First-principles data

tetragonal intermetallic Mg4CoIr3Sn4 (I-42m); r2SCAN meta-GGA; ΔE_f -0.3 eV/atom
monoclinic intermetallic Ti3Pd7 (C2/m); HSE06 hybrid DFT (remark: doubtful: it includes the strain energy of another functional's geometry); ΔE_f -0.7 eV/atom
K2NaInI4 (P2/m); r2SCAN meta-GGA; ΔE_f -1.5 eV/atom
orthorhombic LiAgMn2Zr2S8 (Imm2); DFT (PBEsol) (remark: not the ground state); ΔE_f -1.0 eV/atom
orthorhombic vanadium telluride VTe5 (Cmcm); r2SCAN+D3(BJ); ΔE_f -0.2 eV/atom
hexagonal Ti3Nb3GeSi2 (P-62m); MACE-MPA-0 (machine-learned potential); ΔE_f -0.7 eV/atom
orthorhombic InGaS2Se (Cmc21), 2D sheet, 1 layer; r2SCAN+D3(BJ)-ATM; ΔE_f -0.8 eV/atom
trigonal intermetallic BaSrPt (P3m1); r2SCAN meta-GGA; ΔE_f -0.7 eV/atom
rhombohedral intermetallic PdAuIn (R-3m); DFT (PBEsol); ΔE_f -0.3 eV/atom
monoclinic Ge4Sn3Si3C6 (Cm); vdW-DF3-opt1 (remark: doubtful: it includes the strain energy of another functional's geometry); ΔE_f 0.5 eV/atom
monoclinic cobalt palladium arsenide CoPdAs6 (C2/m); HSE06 hybrid DFT (remark: doubtful: it includes the strain energy of another functional's geometry); ΔE_f -0.3 eV/atom
tetragonal silver mercury bromide Ag2HgBr4 (I-42m); r2SCAN meta-GGA; ΔE_f -0.6 eV/atom
cubic titanium antimonide TiSb (P213); DFT-LDA (remark: doubtful: it includes the strain energy of another functional's geometry); ΔE_f -0.6 eV/atom; vs measured: TiSb (P63/mmc): formation enthalpy = -126.6 kJ/mol, or -0.6561 eV/atom (powder, 298 K, high-temperature direct synthesis calorimetry)
monoclinic InAl5P2Sb4 (Cm); HSE06 hybrid DFT; ΔE_f -0.3 eV/atom
Ba2In3GaO8 (R-3m); DFT (PBEsol); ΔE_f -2.0 eV/atom
monoclinic niobium rhenium tungsten selenide Nb2ReWSe8 (Cm); PET-OMat-S (machine-learned potential) (remark: doubtful: it includes the strain energy of another functional's geometry); ΔE_f -0.7 eV/atom